DFT results

Q: What does WC give for Mn2Sb in P4/nmm (spins alternating (100) planes)?
A: The net moment is 0.00 μB per atom.
Experiment gives Mn2Sb (P4/nmm) a saturation moment per atom of 0.553 μB (polycrystal, SQUID magnetometry).

Task: estimate the r2SCAN meta-GGA result for Zr2TiMoSi8 in No. 3.
Answer: density of states within about 0.4 eV of the Fermi level 0.268 states/eV per atom

Q: What does DFT (PBEsol) give for SnSi2O6 in No. 21 (remark: doubtful)?
A: The hole mass (harmonic mean over directions) is 2.023 m_e.

Q: What does AM05 give for Mn6GaSn in P-6m2 (spins alternating (0001) planes) (remark: doubtful: it includes the strain energy of another functional's geometry)?
A: The energy relative to the ferromagnetic start is -62.78 meV per Mn atom.